Simulation summary

corundum-type vanadium(III) oxide, +1.12% shear, axes [0001] and [112̄0] by r2SCAN => average DOS within approximately ±0.2 eV of the Fermi level 0.509 states/eV per atom, DOS spin polarization near EF 100 %, maximum site-projected spin moment 1.904 μB, strain energy 0.291 meV/atom, shear stress τ 0.832 GPa; vs observed: unstrained V2O3 (R-3c): ordered moment = 1.2 μB (for V)
AgCuAu₂Sn₂ (space group Immm), ε_[100] = +2%, uniaxial by WC => average DOS within approximately ±0.2 eV of the Fermi level 0.339 states/eV per atom
FeRhPtNi (space group Pmmm) by PBEsol => average DOS within approximately ±0.2 eV of the Fermi level 0.819 states/eV per atom, mean Fermi velocity ⟨vF⟩ 3.348 10⁵ m/s, DOS spin polarization near EF 9.33 %, maximum site-projected spin moment 2.989 μB
Pd₂Pt₄Ge₃ (space group Amm2), ε_[010] = -1%, uniaxial by r2SCAN => average DOS within approximately ±0.2 eV of the Fermi level 0.221 states/eV per atom, strain energy 0.603 meV/atom, uniaxial tensile stress (negative in compression) -1.094 GPa
Fe₃Sn (space group P6₃/mmc) by HSE06 => average DOS within approximately ±0.2 eV of the Fermi level 0.315 states/eV per atom, DOS spin polarization near EF -23.87 %, maximum site-projected spin moment 3.076 μB; vs observed: ordered moment = 2.27 μB (single crystal, for Fe, 2 K, SQUID saturation magnetisation per Fe)
W₆NiGa (space group Pm3̄), +3.6% (110) biaxial strain, out-of-plane dimension fixed by LAK => average DOS within approximately ±0.2 eV of the Fermi level 0.586 states/eV per atom
Sc₂MnCuAl₄ (space group Amm2) by LDA => average DOS within approximately ±0.2 eV of the Fermi level 0.703 states/eV per atom, DOS spin polarization near EF -25.01 %, maximum site-projected spin moment 1.772 μB
VHg₅Ag₂ (space group I4/mmm) by HSEsol => average DOS within approximately ±0.2 eV of the Fermi level 0.270 states/eV per atom, DOS spin polarization near EF -13.13 %, maximum site-projected spin moment 3.171 μB
HfFe4Al (space group F-43m), spins parallel by PBEsol+SOC => average DOS within approximately ±0.2 eV of the Fermi level 0.718 states/eV per atom, maximum site-projected spin moment 1.527 μB, maximum absolute m_orb over all atomic sites 0.047 μB
L12 AgCu3 (space group Pm-3m) by r2SCAN (remark: doubtful: the k-mesh, or the interpolation on it, may be too coarse) => average DOS within approximately ±0.2 eV of the Fermi level 0.326 states/eV per atom, mean Fermi velocity ⟨vF⟩ 9.343 10⁵ m/s
WTi2Ge2Si4 (space group C2/m), on the lattice of WMo2Ge2Si4 by MS-B86bl => average DOS within approximately ±0.2 eV of the Fermi level 0.411 states/eV per atom
rock-salt tantalum monocarbide (space group Fm3̄m), -1.2% biaxial strain parallel to (111) by AM05 => average DOS within approximately ±0.2 eV of the Fermi level 0.304 states/eV per atom, mean Fermi velocity ⟨vF⟩ 9.754 10⁵ m/s
Ni₅GaP (space group P4/mmm), with the lattice vectors of Pd₅GaP by PBEsol => average DOS within approximately ±0.2 eV of the Fermi level 0.357 states/eV per atom, VRH shear modulus G 35.95 GPa, E_VRH 82.22 GPa, elastic stiffness c11 89.08 GPa, elastic stiffness c12 30.64 GPa, elastic stiffness c13 7.93 GPa
PdPbS4 (space group P2/m), on the lattice of PdSnS4 by optPBE-vdW => average DOS within approximately ±0.2 eV of the Fermi level 0.137 states/eV per atom
Ir₂CuZn₅ (space group I4/mmm) by r2SCAN => average DOS within approximately ±0.2 eV of the Fermi level 0.359 states/eV per atom
TaRh₂Al (space group P4/mmm), ε_[110] = -1%, uniaxial by rev-vdW-DF2 => average DOS within approximately ±0.2 eV of the Fermi level 0.507 states/eV per atom, mean Fermi velocity ⟨vF⟩ 5.913 10⁵ m/s, strain energy 1.030 meV/atom, uniaxial tensile stress (negative in compression) -2.323 GPa
Ti₂Se₃ (space group R3̄m), ε_[112̄0] = -1%, uniaxial by optB88-vdW => average DOS within approximately ±0.2 eV of the Fermi level 1.113 states/eV per atom, strain energy 0.685 meV/atom, uniaxial tensile stress (negative in compression) -0.888 GPa
Hf₂VSe₃Te₃ (space group P3m1), with the lattice vectors of Hf₂TaSe₃Te₃ by r2SCAN+rVV10 => average DOS within approximately ±0.2 eV of the Fermi level 0.350 states/eV per atom, DOS spin polarization near EF 57.59 %, maximum site-projected spin moment 1.629 μB
Cr₈Ir (space group I4/mmm), ε_[001] = +3%, uniaxial by vdW-DF-cx => average DOS within approximately ±0.2 eV of the Fermi level 1.056 states/eV per atom
Sc₂AuGa₃ (space group P3m1) by PBEsol => average DOS within approximately ±0.2 eV of the Fermi level 0.286 states/eV per atom
ScPdCu₃Ni (space group R3m) by LDA (VWN) => average DOS within approximately ±0.2 eV of the Fermi level 0.423 states/eV per atom
MnCuZn₆ (space group P4/mmm), +2% biaxial strain parallel to (001) by OFR2 => average DOS within approximately ±0.2 eV of the Fermi level 0.316 states/eV per atom, DOS spin polarization near EF -20.14 %, maximum site-projected spin moment 3.181 μB
L10 NiFe (space group P4/mmm), +2.25% shear strain between [001] and [100] by r2SCAN => average DOS within approximately ±0.2 eV of the Fermi level 0.551 states/eV per atom, mean Fermi velocity ⟨vF⟩ 5.697 10⁵ m/s, DOS spin polarization near EF -55.80 %, maximum site-projected spin moment 3.032 μB; vs observed: unstrained Fe0.5Ni0.5 (alloy, Fm-3m): ordered moment = 2.6 μB (for Fe, neutron diffraction and magnetometry)
trizinc diantimonide (space group P3̄m1) by PBEsol => average DOS within approximately ±0.2 eV of the Fermi level 0.311 states/eV per atom, relative energy vs. the C2/m polymorph 26.52 meV/atom